1. 2H-WS2 [P63/mmc]: GFN1-xTB (tight binding) (remark: doubtful: it relaxed to a cell whose proportions differ from the given one's by over 8%) mean atomic volume 17.1 Å³ per atom [measured: volume = 17.68 Å³/atom (diffraction)]
2. fcc gold: r²SCAN mean atomic volume 17.6 Å³ per atom [measured: volume = 16.96 Å³/atom (diffraction)]
3. GeTiCSn [Pmm2, no. 25], -0.5% isotropic strain within the (001) plane: PBE mean atomic volume 19.6 Å³ per atom
4. BiZrBaNaO$_{6}$ [F-43m, no. 216]: PBEsol mean atomic volume 14.4 Å³ per atom
5. CrMo7N8 [P3m1]: MACE-MPA-0 (machine-learned potential) (remark: doubtful) mean atomic volume 9.7 Å³ per atom
6. lanthanum aluminate [I4/mcm, no. 140]: SevenNet-0 (machine-learned potential) mean atomic volume 11.1 Å³ per atom [measured: LaAlO3 (Pm-3m): volume = 11.08 Å³/atom (diffraction)]
7. α-titanium monoxide: LDA mean atomic volume 10.2 Å³ per atom [measured: volume = 10.80 Å³/atom (diffraction)]
8. γ′-Fe4C [Pm-3m], no spin: PBE mean atomic volume 10.0 Å³ per atom
9. tin molybdenum telluride SnMoTe$_{4}$ [P2$_{1}$/m, no. 11], external pressure of 4 GPa: PBE+D3(BJ) mean atomic volume 24.7 Å³ per atom
10. 3C-SiC [F-43m], +2% biaxial strain in the (111) plane: Tersoff (force field) mean atomic volume 10.7 Å³ per atom [measured: unstrained SiC (F-43m): volume = 10.35 Å³/atom (diffraction)]
11. In2Ga3AlN6 [Pm], +0.75% biaxial strain in the (001) plane: PBE mean atomic volume 13.1 Å³ per atom
12. PtHfSe$_{2}$Te$_{2}$ [P2/m, no. 10]: PBE+D3(BJ) mean atomic volume 25.0 Å³ per atom
13. Ge$_{3}$Si$_{5}$ [Cmm2, no. 35], under uniaxial strain of +1.6% in the [010] direction: AM05 mean atomic volume 21.3 Å³ per atom
14. 2H β-gallium selenide: r2SCAN+D3(BJ)-ATM mean atomic volume 24.8 Å³ per atom [measured: volume = 24.13 Å³/atom (diffraction)]
15. cadmium indium aluminum oxide CdInAlO$_{4}$ [R3m, no. 160], under uniaxial strain of -2% in the [0001] direction: PBE mean atomic volume 12.7 Å³ per atom
16. PbSn4S5 [I4/mmm]: PET-MAD-S 1.6 (machine-learned potential) mean atomic volume 25.2 Å³ per atom